Simulation summary

## AgF6LiPd2 (R3)
r²SCAN results
average volume per atom: 13.2 Å^3/atom

## Co3Pd5 (Cmmm)
r²SCAN results
average volume per atom: 13.7 Å^3/atom

## FeC6H2O4N2·2H2O (P-1)
r2SCAN+rVV10 results
average volume per atom: 9.1 Å^3/atom
measured: volume 9.85 Å³/atom (293 K, diffraction)

## Ga3Ir4La2Sc (P-4m2)
r²SCAN results
average volume per atom: 19.5 Å^3/atom

## BaCaGa (I4mm)
r²SCAN results
average volume per atom: 36.3 Å^3/atom

## CeBr3Cl (C2/m)
r2SCAN+rVV10 results
average volume per atom: 32.6 Å^3/atom

## V2CoNiIr2Al2 (P-4m2)
r²SCAN results
average volume per atom: 13.0 Å^3/atom

## Al5Cu4Ni (C2/m)
r²SCAN results
average volume per atom: 13.4 Å^3/atom

## Ag6Al5Zn (C2/m)
r²SCAN results
average volume per atom: 16.3 Å^3/atom

## La5S12Zr2 (C2/m)
r2SCAN+rVV10 results
average volume per atom: 26.4 Å^3/atom

## Ti4Cu2In5 (P2/m)
r²SCAN results
average volume per atom: 18.3 Å^3/atom

## F4Mn (C2/c)
r2SCAN+U+rVV10 results
average volume per atom: 11.4 Å^3/atom

## CsWBr6 (C2/c)
r2SCAN+U+rVV10 results
average volume per atom: 32.2 Å^3/atom

## Cu6LaNi6 (Immm)
r²SCAN results
average volume per atom: 12.6 Å^3/atom

## MgCd3(CO3)4 (R-3)
r²SCAN results
average volume per atom: 10.9 Å^3/atom

## SeTe (Pmmn)
r2SCAN+rVV10 results
average volume per atom: 33.8 Å^3/atom